{"compound": "Sc5Ir4Ga", "space_group": "Cmmm", "system": "(131)-oriented surface", "method": "r²SCAN", "E_vac − EF [eV]": 3.7}
{"compound": "LiCa3ErO5", "space_group": "P21", "method": "a search for hops corrected in HSE06 (with a learned potential, which alone relaxed some or all structures)", "copper interstitial migration energy along the most favorable pathway (HSE06) [eV]": 0.91}
{"compound": "corundum-type Mg4Ta2O9", "space_group": "P-3c1", "system": "(0001)-oriented surface", "method": "band alignment in G0W0 (on r2SCAN's bands)", "remark": "about 1.7 eV more on a face of like energy", "IP (G0W0, most stable surface) [eV]": 7.18, "G0W0 electron affinity of the most stable surface [eV]": 0.23}
{"compound": "ordered Ge0.625Si0.375", "space_group": "P-43m", "system": "(210)-oriented surface", "method": "r²SCAN", "specific surface energy [J m-2]": 1.3}
{"compound": "LaLu3Cr6O24", "space_group": "P-1", "method": "HSE06", "computed smallest direct gap [eV]": 3.97}
{"compound": "ZrMnAl", "space_group": "Imma", "system": "compare: structure", "method": "PBEsol against the same structure relaxed again", "PBEsol energy above the lower-energy polymorph reported for this attempt [meV per atom]": 19}
{"compound": "Ti7Ta5Pd16", "space_group": "P4mm", "system": "point defect C_i", "method": "r²SCAN", "binding energy Eb of one inserted C atom [eV]": 0.76, "relaxation volume of one C interstitial [Å^3]": 7.1, "ΔM_tot of the cell on adding one C atom [Bohr magnetons]": 0.86}
{"compound": "Ta3Ni2Si", "space_group": "Fd-3m", "method": "r²SCAN", "net spin moment [μ_B/atom]": 0.0}
{"compound": "ordered In0.875Al0.125As", "space_group": "P-42m", "method": "HSE06", "computed Eg [eV]": 0.7}
{"compound": "Ag10Si4O13", "space_group": "P-1", "method": "r²SCAN", "D_calc [g cm⁻³]": 6.32, "formation energy ΔEcp relative to the most competing phases [meV per atom]": 23, "cohesive energy [eV atom⁻¹]": 4.53}
{"compound": "Zr4Sb2O", "space_group": "I4/mmm", "system": "(112) surface", "method": "r²SCAN", "E_vac − EF [eV]": 3.9}
{"compound": "Zr2ZnSi2", "space_group": "Pmmn", "method": "r²SCAN", "net spin moment [μ_B/atom]": 0.0}
{"compound": "Mo2SbAs3Te4", "space_group": "P3m1", "method": "the study of doping limits (r2SCAN+rVV10, against HSE06's band edges)", "p-type doping limit relative to the valence band maximum [eV]": 0.02, "n-type pinning energy below the CBM [eV]": 0.02}
{"compound": "KAlSi3CS6", "space_group": "R3m", "system": "(11-20)-oriented surface", "method": "r2SCAN+rVV10", "specific surface energy [J m-2]": 0.7}
{"compound": "tungsten tetraboride (WB4)", "space_group": "R-3m", "method": "r2SCAN+rVV10", "volume [Å3/atom]": 8, "experimental value": "WB4 (P63/mmc): volume = 7.42 Å³/atom (diffraction)"}
{"compound": "TiCuGe", "space_group": "Pnma", "system": "(013)-oriented surface", "method": "r²SCAN", "E_vac − EF [eV]": 4.3}
{"compound": "Al5As3S3", "space_group": "P3m1", "method": "r2SCAN+rVV10", "shear modulus [GPa]": 18, "Young modulus [GPa]": 49}
{"compound": "Tl2Ca2O5", "space_group": "Cmc21", "method": "HSE06", "heat of formation [eV atom⁻¹]": -1.7}
{"compound": "LiCo15(TeO3)8F16", "space_group": "P1", "method": "r2SCAN+U", "heat of formation [eV atom⁻¹]": -1.7}
{"compound": "InMoO4", "space_group": "Cmmm", "method": "r2SCAN+U", "heat of formation [eV atom⁻¹]": -2.0}
{"compound": "Li7AgGa8Te16", "space_group": "P-4", "system": "(100) surface", "method": "r²SCAN", "specific surface energy [J m-2]": 0.3}
{"compound": "Zr3NbN4", "space_group": "Cmmm", "system": "(021)-oriented surface, sites: 2", "method": "RPA, on RPBE's structures", "ΔE_ads of CO at the RPA level [eV]": -0.87}
{"compound": "Ba2Ir9Al9", "space_group": "P4/nmm", "method": "r2SCAN+rVV10", "volume [Å3/atom]": 17}
{"compound": "MgW2N4", "space_group": "Pnnm", "system": "(310) surface", "method": "r²SCAN", "E_vac − EF [eV]": 5.4}